Comparing methods with experiment: lattice constant c

Na3ScBr6 (P-31c). Calculations give 12.96 Å with GGA-PBEsol. Experiment gives 13.081 Å (diffraction).

YMn6Sn6 (P6/mmm). Calculations give 8.99 Å with GGA-PBE, 9.181 Å with r²SCAN and 8.83 Å with GGA-PBEsol. Experiment gives 9.019 Å (hexagonal, kagome layers, diffraction), 9.023 Å (295 K, synchrotron powder diffraction) and 9.02 Å (HfFe6Ge6-type hexagonal, 300 K, x-ray diffraction).

NiAs-type NbS. Calculations give 6.596 Å with GGA-PBEsol, 6.703 Å with GGA-PBE and 6.629 Å with r²SCAN. Measurements give 6.46 Å (NiAs type, with excess S, X-ray powder diffraction) and 6.39 Å (NiAs type).

MgZn2-type ScRe2. Calculations give 8.584 Å with GGA-PBE and 8.511 Å with GGA-PBEsol. Experiment gives 8.592 Å (diffraction), 8.584 Å (MgZn2 type (C14)) and 8.59 Å (MgZn2 type).

TlInS2 (R-3m). Calculations give 22.43 Å with r²SCAN. Measurements give 22.23 Å (α-NaFeO2 type, 298 K) and 22.227 Å (diffraction).

BaZnAsF (P4/nmm). Calculations give 9.43 Å with GGA-PBEsol, 9.606 Å with GGA-PBE and 9.559 Å with r²SCAN. Measurements give 9.528 Å (tetragonal ZrCuSiAs-type, 300 K, powder XRD), 9.526 Å (powder) and 9.543 Å (powder XRD).

Sr3Hg2 (P4/mbm). Calculations give 4.492 Å with GGA-PBE. Measurements give 4.553 Å (U3Si2 type).

D019 Ni3In. Calculations give 4.165 Å with GGA-PBEsol and 4.185 Å with r²SCAN. Experiment gives 4.234 Å.

Sr3BPO3 (P63/mmc). Calculations give 12.74 Å with r²SCAN and 12.58 Å with GGA-PBEsol. In the lab it is 12.706 Å (diffraction).

RbO2 (I4/mmm). Calculations give 6.8 Å with GGA-PBEsol. Experiment gives 7.004 Å (293 K, X-ray powder diffraction), 7.03 Å (tetragonal CaC2 type) and 7.04 Å.

zircon DyVO4. Calculations give 6.173 Å with DFT-LDA, 6.254 Å with PBE0 and 6.269 Å with r²SCAN. In the lab it is 6.313 Å (zircon) and 6.31 Å (zircon type).

LaNiO2 (P4/mmm). Calculations give 3.385 Å with GGA-PBE, 3.355 Å with GGA-PBEsol and 3.375 Å with r²SCAN. Measurements give 3.363 Å (infinite-layer tetragonal, 300 K, powder XRD).